Calculated properties

compound, space group, case, theory, remark, result, expt.
Ga3Al2As5, I-4m2, -, DFT-HSE06, -, calculated smallest direct gap 1.831 eV, "Al0.40Ga0.60As (alloy, F-43m): band gap = 1.92 eV (film, 296 K, band-edge photoluminescence peak energy, composition by AES)"
zinc-blende AlP, "F-43m, cubic", -, GFN1-xTB (tight binding), -, volume 22 A^3/atom, -
CaCd3ZnTe5, "R3m, rhombohedral", -, DFT-r2SCAN, without LO-TO splitting, highest optical phonon frequency at Γ 226 cm-1, -
ordered Zr0.75Ti0.25Se2, "Cm, monoclinic", -, MACE-MPA-0 (machine-learned potential), -, volume 23 A^3/atom, -
TiVTaS6, "P3m1, trigonal", -, HSE06+D3(BJ), -, formation energy -1.3 eV atom⁻¹, -
Ta2Ti3Ni, "R-3m, rhombohedral", -, HSE03+SOC, -, calculated E_g 0.0 eV, -
B2AsP, R3m, 1 + 1 superlattice, GFN1-xTB (tight binding), -, volume 13 A^3/atom, -
CsRbK2MgAs2, R3m, -, DFT-PBEsol, -, formation energy -0.4 eV atom⁻¹, -
AgCuZnPbTe4, I-4, -, DFT-PBEsol, -, calculated E_g 0.0 eV, -
CaRh3SiGe, "P-6m2, hexagonal", -, PET-MAD-S 1.6 (machine-learned potential), -, Hill shear modulus 89.29 GPa; VRH-averaged elastic modulus E 223.2 GPa; C11 243.3 GPa; C12 59.82 GPa; C13 109.6 GPa; C33 332.2 GPa, -
WHf3Te8, "P-6m2, hexagonal", -, optB88-vdW, -, volume 31 A^3/atom, -
Cu2ZnSiSe2Te2, "Fmm2, orthorhombic", +2% uniaxial strain along [001], DFT (LDA), -, elastic strain energy 1.508 meV atom⁻¹; uniaxial stress (tension positive) 1.074 GPa, -
Ge7S3Se4, "R3m, rhombohedral", -, DFT-PBEsol, -, calculated density 5.255 g/cm³; avg. NN distance r_NN 2.618 angstrom; a 3.852 angstrom; c lattice constant 67.90 angstrom; mean distance between the germanium site and the 6 closest atoms 2.757 angstrom, -
BaSrTe2, R-3m, +1.5% uniaxial strain along [11-20], DFT-r2SCAN, -, c lattice constant 23.74 angstrom; calculated density 4.856 g/cm³; avg. NN distance r_NN 3.409 angstrom; shortest Ba–neighbor distance in the first coordination shell 3.500 angstrom; longest Ba bond length in the first coordination shell 3.514 angstrom; average strain perpendicular to the loading direction -0.425 %, -
ZrHfNiSi3, Amm2, -, DFT-r2SCAN, -, lowest zone-center optical phonon frequency (negative if imaginary) 112.6 cm-1, -
Rb2AuCuTe2, "C2/m, monoclinic", -, PBEsol+D3(BJ), -, calculated E_g 1.1 eV, -
MnGa2Se4, "I-4, tetragonal", -1.2% biaxial strain in the (001) plane, DFT-HSE06, -, volume 25 A^3/atom, unstrained MnGa2Se4 (I-4): volume = 24.76 Å³/atom (diffraction)
L12 Pt3Al, -, -0.75% uniaxial strain along [111], DFT-r2SCAN, -, volume 15 A^3/atom, -
YAgOTe, "R-3m, rhombohedral", -, DSH+SOC, -, calculated smallest direct gap 0.947 eV, -
Ta2Nb3Mn, "R-3m, rhombohedral", -, r2SCAN+rVV10, -, formation energy 0.1 eV atom⁻¹, -
Sc2GaAlN4, "P3m1, trigonal", -, DFT-PBEsol, -, ε_s 12, -
ZnPdCuSn, I-4m2, -, DFT-r2SCAN, -, room-temperature resistivity 12 micro-ohm cm, -
Sc3CoAl3Ge2, P-62m, -, DFT-HSE06, -, calculated E_g 0.0 eV, -
Rb2BiSbO4, C2, -, SevenNet-0 (machine-learned potential), -, volume 23 A^3/atom, -
HfZrW2Ge2, "I4mm, tetragonal", -, DFT-PBEsol, -, lowest zone-center optical phonon frequency (negative if imaginary) 100.1 cm-1, -
CdGePBi, "I2_12_12_1, orthorhombic", -, DFT-r2SCAN, -, a 5.899 angstrom; b 6.282 angstrom; c lattice constant 12.05 angstrom; calculated density 6.323 g/cm³; avg. NN distance r_NN 2.530 angstrom; mean nearest-neighbour (NN) distance of germanium for a coordination number of 2 2.394 angstrom, -
Zr2Ru, P-3m1, -, PET-MAD-S 1.6 (machine-learned potential), -, lowest zone-center optical phonon frequency (negative if imaginary) 121.2 cm-1, -
V2W3N5, "P-6m2, hexagonal", -, PET-MAD-S 1.6 (machine-learned potential), -, incompressibility 314 GPa, -
BN, P-6m2, +0.5% uniaxial strain along [0001], vdW-DF-cx, -, calculated E_g 4.2 eV, unstrained BN (P-6m2): optical gap = 6.04 eV (deep-UV cryogenic micro-photoluminescence of the exciton)
ZnNi2Ga, "Fm-3m, cubic", -, N12, -, electronic density of states near the Fermi level (within about 0.2 eV) 0.504 states/eV per atom; Fermi-surface average of v_F 6.353 10⁵ m/s, -
BaSrN2Cl, "P-1, triclinic", -, DFT (LDA), -, electronic density of states near the Fermi level (within about 0.4 eV) 0.418 states/eV per atom, -
TiSi4C5, I-4, -, DFT-PBEsol, -, volume 11 A^3/atom, -